Simulation summary

formula & symmetry & observed & functional & remark & atomic volume [Å3/atom] \\
\hline
δ-tungsten mononitride & - & volume 10.23 Å³/atom (diffraction) & GGA-PBEsol & - & 10.1 \\
In2SeS & No. 160 & - & PBE+D3(BJ) & - & 27.5 \\
W2Ta2S3Te4Se & P3m1 & - & rVV10 & - & 23.3 \\
Mn2Sb (dimanganese antimonide) & No. 129 & - & SevenNet-l3i5 (machine-learned potential) & not the ground state & 16.6 \\
LaScNb2O8 & Cm & - & optB88-vdW & - & 13.5 \\
orthorhombic lead chloride & - & volume 25.91 Å³/atom (diffraction) & PET-MAD-S 1.6 (machine-learned potential) & - & 26.8 \\
ScCu3In2O6 & C2/m & - & MACE-MPA-0 (machine-learned potential) & - & 14.0 \\
SrZrAl2Ge2 & No. 44 & - & PET-OMAD-S (machine-learned potential) & - & 20.7 \\